1. ZnSe in R3m: Stillinger-Weber (force field) cell volume per atom 22.8 Å3/atom; vs expt.: ZnSe (F-43m): volume = 22.76 Å³/atom (diffraction)
2. Sc3Pd2Cu in P-3m1, (10-10) face, d_slab = 4.0 Å: r2SCAN meta-GGA electron work function 3.13 eV
3. GaAl5As3Sb3 in Cm, neutral Sb vacancy defect (site 3 of 3), simulation box of 24 atoms: SCAN+rVV10 (remark: doubtful: the moment doesn't fit the electron count, so bands are partly filled on this k-mesh) net magnetic moment of the simulation cell (spin only) 0.778 μ_B, maximum atom-resolved spin moment 0.066 μ_B
4. TiO2 in Pnma, (001) face, d_slab = 9.0 Å: WC (remark: doubtful: it includes the strain energy of another functional's geometry) surface energy 0.81 J/m2; vs expt.: TiO2 (rutile, P42/mnm): mean surface energy = 2.2 J/m² (anhydrous surface)
5. PtPd3Ga4 in R3, neutral Pd vacancy defect, simulation box of 32 atoms: r2SCAN meta-GGA average displacement of first-nearest-neighbor atoms away from the defect site -0.052 Å, maximum host-atom displacement 0.141 Å
6. MgZrNi2, (010) slab, approximately 10 Å thick, indexed in the ordered unit cell, with Zn on the outermost Mg sites: HSE06 hybrid DFT density of electronic states g(E) within roughly 0.2 eV on either side of the Fermi level 0.564 states/eV per atom
7. Si4C in I41/amd: GFN1-xTB (tight binding) density of electronic states g(E) within roughly 0.4 eV on either side of the Fermi level 0.127 states/eV per atom
8. WIr, (110) slab, about 8 Å thick, with platinum in place of the outermost iridium: DFT (PBEsol) electron work function 4.69 eV
9. Tl2HgSiSe4 in I-42m, (001) face, d_slab = 13.4 Å: SG4 electron work function 5.32 eV
10. Cd4HgTe2Se3 in Cm: r2SCAN meta-GGA cell volume per atom 31.5 Å3/atom
11. cubic Lu2Ge2O7: r2SCAN meta-GGA cell parameter a 9.815 Å
12. SrAg2Te2 in C2/c: HSE06 hybrid DFT cell volume per atom 31.7 Å3/atom
13. GeAsSe in C2/m, sheet, 1 layer: DFT-LDA ionisation energy 4.59 eV
14. Mg14YSn in Amm2, Cd substitutional on Mg (site 4 of 7), 1 in every 42 substituted: DFT-LDA density of electronic states g(E) within roughly 0.4 eV on either side of the Fermi level 0.475 states/eV per atom
15. Rb4Au2O in C2/m, neutral Rb vacancy defect (16-fold site), simulation box of 35 atoms: DFT (PBEsol) net magnetic moment of the simulation cell (spin only) 0.996 μ_B, maximum atom-resolved spin moment 0.120 μ_B
16. L12 TiPd3 in Pm-3m, (311) surface, 5.8 Å film: DFT-LDA electron work function 4.53 eV